First-principles data

mBEEF gives TaVIr10 [C2/m] a formation energy per atom of -0.39 eV per atom.
PET-MAD-S 1.6 (machine-learned potential) predicts that the titanium platinum germanide TiPtGe [P-62m, #189] has a C44 of 58.70 GPa, a ν_VRH of 0.356, a polycrystalline P-wave velocity of 4.638 km/s, a polycrystalline transverse sound velocity of 2.192 km/s and an elastic Debye temperature θ_D of 292.7 K.
BEEF-vdW predicts that TaWS2Te2 [P3m1, #156] has a formation energy per atom of -0.49 eV per atom.
DFT-PBEsol predicts that Sn3PO4F3 [R3, #146] has a minimum optical phonon frequency ω_min at the Γ point (imaginary modes negative) of 63.82 1/cm, a relative permittivity ε_r (electronic contribution, averaged over directions) of 3.674, an orientationally averaged refractive index in the long-wavelength limit of 1.917 and an optical anisotropy Δn (n_e − n_o) of 0.000. In the lab, it shows a size of the birefringence of 0.027 (at 546 nm, polarizing microscope with Berek compensator).
DFT (r2SCAN) predicts that intermetallic YAu2Al2 [I4/mmm, #139] has a basal-plane ρ_e-ph at room temperature of 14.48 μΩ-cm, a ρ_c (phonon-limited, 300 K) of 19.99 μΩ-cm, a λ_ep of 0.526 and a 300 K electron mean free path of 7.389 nm.
hybrid DFT (HSE06) gives the strontium zinc oxide SrZnO2 [Pnma, #62] (at 12 GPa) a calculated smallest direct gap of 3.912 eV. Experiment gives SrZnO2 (Pnma) a band gap of 3.95 eV (nanostructure, optical absorption edge).
optB88-vdW gives the barium oxide BaO2 [Immm, #71] a cell volume per atom of 19.0 Å³/atom. Experiment gives BaO2 (I4/mmm) a volume of 16.52 Å³/atom (diffraction).
SCAN predicts that In2Al2PSb2As [C2] (remark: doubtful: it includes the strain energy of another functional's geometry) has a formation energy per atom of -0.33 eV per atom.
DFT (r2SCAN) gives intermetallic BaMgPd2Al2 [P-3m1, #164] a formation energy per atom of -0.66 eV per atom.
hybrid DFT (HSE06) predicts that fluorite-type CoSi2 (-3% uniaxial strain along [111]) has a calculated electronic band gap of 0.00 eV.
DFT (LDA) gives In2Ga2SSe3 [Pm, #6] (-1% biaxial strain in the (001) plane) a cell volume per atom of 24.8 Å³/atom.
PET-OMat-S (machine-learned potential) predicts that the magnesium cadmium zinc telluride MgCd2Zn2Te5 [R3m, #160] has a bulk modulus B of 36 GPa.